IrCuAl2 [Cmme], (110) surface, 8.6 Å film | SevenNet-l3i5 (machine-learned potential) | surface energy: 1.3 J/m2
HgGd [Pm-3m, no. 221], (110) surface, 13.1 Å thin film | HSE06 hybrid DFT | DOS within ~0.2 eV of E_F: 0.541 states/eV per atom | spin polarisation near the Fermi level: 22.67 % | largest on-site spin moment: 7.475 μ_B
Al2Fe3W2 [R3m, no. 160], Fe-site Co (site 3 of 3), substituted fraction x = 1/12 | DFT (PBEsol) (remark: doubtful: the moment doesn't fit the electron count, so bands are partly filled on this k-mesh) | net magnetic moment of the simulation cell (spin only): 0.778 μ_B | largest on-site spin moment: 0.525 μ_B
Hf2SSe3 [P3m1, no. 156], neutral missing Se atom (site 2 of 3), 24-atom supercell | DFT (PBEsol) (remark: doubtful: the moment doesn't fit the electron count, so bands are partly filled on this k-mesh) | net magnetic moment of the simulation cell (spin only): 1.55 μ_B | largest on-site spin moment: 0.492 μ_B
AuNb [P4/mmm, no. 123], (110) surface, 6.0 Å thin film | mBEEF | DOS within ~0.2 eV of E_F: 0.950 states/eV per atom
Y4SnBi2 [I-42d], In substituting for Sn, 1 in 4 | r2SCAN meta-GGA | unit-cell edge length a: 9.329 Å | unit cell dimension c: 9.413 Å | mean dopant-site bond length (CN = 8): 3.214 Å | volume change per atom: 0.173 %
Pb4S2SeTe [P4mm], Sb substituting for Te, 1 in 4 | BEEF-vdW (remark: doubtful: the moment doesn't fit the electron count, so bands are partly filled on this k-mesh) | net magnetic moment of the simulation cell (spin only): 0.557 μ_B | largest on-site spin moment: 0.080 μ_B
GaIn7Se8 [Cm, no. 8], ultrathin sheet, N = 2 layers | r2SCAN+D3(BJ) | computed direct gap E_g,dir: 1.533 eV
YZr2Zn [P4mm], neutral Y vacancy, 32-atom cell | r2SCAN meta-GGA | average outward displacement of the defect's nearest neighbors: -0.064 Å | maximum atomic displacement in the host lattice: 0.360 Å
Ag2LiPSe4 [I-42m, no. 121] | HSE06 hybrid DFT | computed energy gap: 1.9 eV
BaCu3InS4 [Ama2], Zn substituting for In, 1 in 4 | AM05 (remark: doubtful: it includes the strain energy of another functional's geometry) | substitution energy: 0.0 eV
wolframite-type MgMoO4 [P2/c] | PBE0+SOC | computed largest energy gap near the Fermi level: 4.855 eV | computed occupied-unoccupied gap: 4.855 eV [observed: MgMoO4 (C2/m): optical gap 4.97 eV (the energy at which the edge's Urbach tails converge, from 100 to 500 K, by optical absorption, on a single crystal)]
ReZrSe4, ultrathin sheet | DFT (PBEsol) | DOS within ~0.4 eV of E_F: 0.517 states/eV per atom
InTi5 [P-62m, no. 189], (10-10) surface, 13.1 Å thin film | MACE-MPA-0 (machine-learned potential) | surface energy: 1.9 J/m2
2H-molybdenum(IV) selenide, Mo-site Au, Au doping level: 12.5% | r2SCAN+D3(BJ) | unit-cell edge length a: 3.323 Å | unit cell dimension c: 13.03 Å | mean dopant-site bond length (CN = 6): 2.662 Å | volume change per atom: 1.904 %
MnAs2F12 [P-1], sheet, 1 layer | r2SCAN+rVV10 | cleaving energy: 0.2 J/m2